Simulation summary

Q: What does SCAN give for Ag4SiCSe6 [Pm]?
A: The heat of formation is 0.07 eV/atom.

Task: estimate the PBEsol result for Y3C2 [R-3m] (at 1.5 GPa).
Answer: DOS within ~0.2 eV of E_F 0.395 states/eV per atom

Task: estimate the HISS result for CaYSeS [P4mm].
Answer: computed VBM–CBM gap 0.00 eV

Task: estimate the r²SCAN result for Co2HfSi2 [I4/mmm] (+1% uniaxial strain along [110]).
Answer: cell volume per atom 13.1 Å³/atom

Task: estimate the r²SCAN result for Zr3Ga3Al2 [Pmmm] (-0.75% biaxial strain in the (100) plane).
Answer: cell length a 4.043 Å, lattice constant b 4.172 Å, unit-cell edge length c 8.522 Å, calculated density 6.200 g/cm3, average nearest-neighbor distance ⟨d_NN⟩ 2.842 Å and shortest bond length from Ga to its first coordination sphere 2.782 Å

Task: estimate the LDA result for Nb4V2Mo3 [P-3m1] (+2% biaxial strain in the (0001) plane).
Answer: computed VBM–CBM gap 0.00 eV

Q: What does PBEsol give for CdHfPd2 [Fm-3m]?
A: The heat of formation is -0.61 eV/atom.

Task: estimate the r²SCAN result for Al8As7Sb [R3].
Answer: threshold energy for strong absorption (10 per micrometer) 2.096 eV, reflectance R at λ = 589 nm 39.83 %, real part of the complex refractive index at 589 nm 4.366, extinction coefficient at 589 nm 0.481, real part of the complex refractive index at 193 nm 1.424 and extinction coefficient at 193 nm 2.693

Q: What does HSEsol+SOC give for La8Sb3As2S3 [C2/m]?
A: The computed VBM–CBM gap is 0.00 eV.

Q: What does r²SCAN give for Ga4B3P7 [Imm2] (on the lattice of Al4B3P7)?
A: The orientationally averaged effective hole mass (harmonic average) is 0.253 mₑ.

Q: What does GFN1-xTB (tight binding) give for SC16 gallium monoarsenide (+1% uniaxial strain along [110])?
A: The cell volume per atom is 22.2 Å³/atom.
In the lab, unstrained GaAs (F-43m) shows a volume of 22.59 Å³/atom (diffraction).

Task: estimate the PBEsol result for RbTaO3 [Pm-3m].
Answer: electron effective mass m* 0.38 mₑ

Q: What does HSE06 give for NaLiBeGeSe4 [I-4] (-1% uniaxial strain along [001])?
A: The computed smallest valence-to-conduction band gap at the same k-point is 3.449 eV, the orientationally averaged effective hole mass (harmonic average) is 0.616 mₑ, the ΔE vs. the undeformed cell is 0.130 meV per atom and the tension-positive uniaxial stress is -0.163 GPa.

Q: What does PET-MAD-S 1.6 (machine-learned potential) give for HgZn3Se4 [I-42m]?
A: The elastic stiffness coefficient c44 is 33.96 GPa, the polycrystalline Poisson's ratio ν (Hill average) is 0.310, the aggregate compressional wave velocity V_P is 3.850 km/s, the polycrystalline transverse sound velocity is 2.020 km/s and the elastic-constant Debye temperature T_D is 232.2 K.

Q: What does vdW-DF-cx give for Tl2BaCd2Se4 [C2/m]?
A: The computed VBM–CBM gap is 1.29 eV.

Q: What does r²SCAN give for MgSiB4 [P6/mmm]?
A: The cell volume per atom is 8.9 Å³/atom.

Task: estimate the LDA result for Au8Li [I4/mmm].
Answer: DOS within ~0.2 eV of E_F 0.268 states/eV per atom

Task: estimate the LDA result for TaMoS4 [P-6m2].
Answer: DOS within ~0.2 eV of E_F 0.408 states/eV per atom

Task: estimate the r²SCAN result for Hg5ZnS2Te4 [P3m1] (+1% uniaxial strain along [1-100]).
Answer: average transverse strain -0.354 %

Task: estimate the SevenNet-0 (machine-learned potential) result for HfWO5 [C2/m] (Cm order with 86% unlike pairs).
Answer: cell volume per atom 14.5 Å³/atom

Q: What does WC give for CaLaAuSSe2 [Cmcm] (at 2 GPa)?
A: The computed smallest valence-to-conduction band gap at the same k-point is 1.198 eV.

Q: What does PBEsol give for Ca4Hf3TiO11 [Pm]?
A: The heat of formation is -3.20 eV/atom.

Task: estimate the HSE06+D3 result for C4H6Cl10Ge4 [P-1].
Answer: computed smallest valence-to-conduction band gap at the same k-point 5.394 eV and orientationally averaged effective hole mass (harmonic average) 1.964 mₑ

Q: What does LDA give for Al5GaP5As [Pmm2] (+4.5% shear strain between [001] and [010])?
A: The orientationally averaged effective hole mass (harmonic average) is 0.305 mₑ.